Simulation summary

compound	symmetry	system	method	remark	largest spin moment on one atom [μB]	observed
UO2Cl	-	nanosheet	GGA-PBEsol	-	0.837	-
PuOBr	P4/nmm	(100) surface, 8.1 Å film	r2SCAN meta-GGA	-	5.037	-
CuZn2WO6	P1	-	AM05	-	0.529	-
CdCo2F6 (11-20)	P-31m	10.3-Å-thick slab	HSE06 hybrid DFT	-	2.730	-
CoIrF6	R-3	-	HSE06 hybrid DFT	-	2.725	-
orthorhombic Cu2MnGeS4	-	-	r2SCAN+rVV10	-	4.304	ordered moment = 4.3 μB (for Mn, neutron diffraction)
CuAgBiF8	Cm	-	SCAN+rVV10	-	0.803	-
Rb2AgCrCl6	P1	-	r2SCAN meta-GGA	-	2.853	-
Li2MnF5	C2/c	-	LMBJ	-	3.660	-
SrPbTi2O6	P-1	neutral titanium vacancy (VTi) (site 1 of 2), 40 atoms per supercell	r2SCAN meta-GGA	-	0.886	-
RbGdO2	R-3m	-	r2SCAN meta-GGA	-	6.927	-
Na2NiVF7	Imma	-	r2SCAN meta-GGA	not the ground state	1.753	-
UPO4Cl	Cmcm	-	GGA-PBEsol	-	1.641	-
BaAg2VSe2S2	C2	-	HSE06 hybrid DFT	-	1.122	-
dirubidium chromium tetrachloride (Rb2CrCl4)	I4/mmm	(100) surface plane, 12.4-Å-thick slab	HSE06 hybrid DFT	-	3.646	-
VInF3 (010)	C2/m	8.0-Å-thick slab	r2SCAN meta-GGA	-	2.001	-
TiTaO4 (010)	P2_1/c	9.4-Å-thick slab	HSE06 hybrid DFT	-	0.725	-
Np2Pd2In	P4/mbm	-	BEEF-vdW	not the ground state	3.849	-
La2ZnVO6	R-3	-	AM05	-	0.904	-
PdSnSe3	C2/m	neutral tin vacancy (VSn), 30 atoms per supercell	DD-r2SCANH	-	0.426	-
CaNi2O5 (100)	Pmmn	8.9-Å-thick slab	r2SCAN meta-GGA	-	0.792	-
Cu4CrSe4	I-42m	-	HSE12	-	3.055	-
MnB2TiO6	R-3	-	r2SCAN meta-GGA	-	4.407	-
Ba3Cr2S6	R-3c	-	r2SCAN+rVV10	not the ground state	2.988	-